Computed values

Be2Al2O5 (C2221) / r²SCAN / ρ$_{calc}$: 3.53 g/cm^3 / signed distance to the hull of all other phases (positive above): 150 meV atom⁻¹ / crystal binding energy relative to isolated atoms: 6.25 eV atom⁻¹
Sc3GeSe2 (Immm) / r²SCAN / heat of formation: -1.6 eV atom⁻¹
Ba$_{10}$Mg$_{2}$Al$_{2}$RuTa$_{2}$W$_{3}$O$_{30}$ (Immm) / r2SCAN+U / volume: 13 A^3/atom
Ge$_{2}$Si (P4$_{2}$/ncm) / r2SCANh / total magnetic moment per atom: 0.0 μB per atom
Mn2Sb2O7 (P31) / r2SCAN+U (remark: the magnetic order is undecided) / maximum local moment m$_{max}$: 4.31 Bohr magnetons / magnetic polarization J: 0.00 T / energy of the lowest non-ferromagnetic order relative to the ferromagnetic state: -8 meV per magnetic atom
Dy$_{2}$FeB$_{6}$ (Pmma) / r²SCAN / modulus of elasticity in shear: 175 GPa / elastic modulus (E): 406 GPa
BaBe$_{2}$As$_{2}$ (P$\bar{3}$m1) / r²SCAN / heat of formation: -0.7 eV atom⁻¹
double perovskite strontium aluminum tantalate, temperature: 300 / Boltzmann equation in r2SCAN / orientation-averaged phonon thermal conductivity at 300 K from r²SCAN Boltzmann transport calculations: 9.44 W/(m K) / minimum over directions of the r2SCAN lattice thermal conductivity (LTC) at 300 K: 9.40 W/(m K) / r2SCAN Boltzmann-transport lattice thermal conductivity anisotropy (highest/lowest direction) at 300 K: 1.00 / mean relative spectral width of the phonon modes at 300 K from Boltzmann transport theory at the r²SCAN level: 1.83 % / off-diagonal share of the lattice thermal conductivity at 300 K from r2SCAN Boltzmann transport: 7.25 %
TiWO$_{5}$ (P2$_{1}$/c) / r²SCAN / bulk modulus B: 129 GPa
ScHO (R$\bar{3}$m) / HSE06 / calculated E$_{g}$ (direct): 4.04 eV / ρ$_{calc}$: 3.42 g/cm^3 / signed distance to the hull of all other phases (positive above): 52 meV atom⁻¹
cubic LaMn$_{7}$O$_{12}$ / r²SCAN / total magnetic moment per atom: 1.4 μB per atom; vs measured: LaMn7O12 (C2/m): net moment 0.2 μB/atom (a remanent moment, at a low temperature, by magnetisation measurements, on a polycrystal)
CoBO3 (P6322) / r²SCAN / heat of formation: -1.8 eV atom⁻¹
LaPaO4 (I41/amd) / HSE06 / volume: 14 A^3/atom
CeSn$_{7}$O$_{16}$ (P2$_{1}$/c) / HSE06 / ρ$_{calc}$: 6.85 g/cm^3 / signed distance to the hull of all other phases (positive above): 39 meV atom⁻¹
Cu$_{6}$Mn$_{13}$Ga$_{5}$Te$_{24}$(112) surface (C222) / r2SCAN+rVV10 / surface energy: 0.6 J m⁻²
Pd$_{4}$Pt$_{16}$As$_{5}$Se$_{11}$ (P1) / r²SCAN / volume: 19 A^3/atom